Measurements on C6H14F2N2O10Sn2 (P-1) find a volume of 9.83 Å³/atom (diffraction). With rVV10, we obtain for C6H14F2N2O10Sn2 [P-1] a volume of 10 Å³/atom.
Calculations on Fe2InO [I41/amd] with CHGNet 0.3.0 (machine-learned potential) (remark: not the ground state) yield a volume of 17 Å³/atom.
With DFT (PBEsol), we obtain for SnCd4Se2Te3 [Imm2] a volume of 26 Å³/atom.
Calculations on VMo3S8 [P-6m2] (under 4.5 GPa) with HSE06+D3(BJ) yield a largest spin moment on one atom of 1.098 μB.
Calculations on TiNbCo5Pt [Pmm2] with HSE06 hybrid DFT yield a density of states within about 0.2 eV of the Fermi level of 0.364 states/eV per atom.
Calculations on ZnGaSbS [R3m] with HSE06 hybrid DFT yield a theoretical smallest direct gap of 0.632 eV.
Calculations on MgCs2H4 [I4/mmm] with LDA (VWN) yield a theoretical smallest direct gap of 2.954 eV.
Calculations on half-Heusler BiNiY (ε_biax = +2% in the (001) plane) with r2SCAN meta-GGA yield a lowest optical phonon at the zone centre (negative if imaginary) of 134.4 cm⁻¹.
With DFT (PBEsol), we obtain for Sr4In2Ge2BiAs [Pm] a density of 5.413 g/cm³, a mean distance to the nearest neighbour of 2.937 Å, a lattice constant a of 7.056 Å, a lattice constant b of 4.603 Å, a lattice constant c of 9.546 Å and a β of the conventional cell of 93.01 °.
Calculations on FeNi4In5 [P4/mmm] with PBEsol+DMFT yield a largest lasting moment of a d shell in the paramagnet of 1.672 μB, a largest instantaneous moment of a d shell of 2.195 μB and a mass enhancement of the quasiparticles of 2.675.
With evGW0@r2SCAN, we obtain for SnHf3S5Se3 [P3m1] a theoretical smallest direct gap of 1.937 eV.
With DFT-LDA, we obtain for Zn2LaSrSi2 [P-3m1] a density of states within about 0.2 eV of the Fermi level of 0.433 states/eV per atom.
Calculations on WTa8 [I4/mmm] with MS-PBEl yield a theoretical band gap of 0.0 eV.
With r2SCAN meta-GGA, we obtain for InFeRuTa [F-43m] a shear modulus (Hill average) of 119.4 GPa, a Young's modulus (Hill average) of 304.9 GPa, an elastic constant C11 of 374.4 GPa, an elastic constant C12 of 154.6 GPa, an elastic constant C44 of 126.2 GPa and a Poisson's ratio (Hill average) of 0.277.
Calculations on SiCl3 [R-3] with HSE06+D3 yield an onset of strong absorption (10 per μm) of 6.542 eV, a reflectance at 589 nm of 5.854 %, a refractive index at 589 nm of 1.638, an extinction coefficient at 589 nm of 0.000, a refractive index at 193 nm of 2.165 and an extinction coefficient at 193 nm of 0.018.
With r2SCAN meta-GGA, we obtain for HfKCs2OF5 [I4mm] a volume of 20 Å³/atom.